According to DFT-r2SCAN, Ta3AlC2 MAX phase (+1.2% biaxial strain in the (0001) plane) has a unit-cell edge length a of 3.126 Å, a c-axis length of 19.06 Å, a mass density of 12.23 g cm⁻³, an average nearest-neighbor distance of 2.312 Å, a shortest Al–neighbor distance in the first coordination shell of 2.850 Å and a maximum first-shell bond length around aluminum of 3.126 Å. Measurements on unstrained Ta3AlC2 (P63/mmc) find a = 3.09, c = 19.135 Å (293 K, diffraction) and a density of 12.2 g/cm³ (theoretical density from lattice parameters).
At the DFT-PBE level, NbSi2C3 (space group P3m1, trigonal) shows a volume per atom of 11.8 A^3/atom.
At the PET-MAD-S 1.6 (machine-learned potential) level, K2PbSnH6 (space group P4/mmm, tetragonal) shows a lowest optical phonon frequency at Γ (imaginary shown as negative) of -1006 cm^-1.
According to DFT-PBEsol, ordered Sn0.1Ge0.9 (space group R3m, rhombohedral) has a formation energy per atom of 0.03 eV atom⁻¹.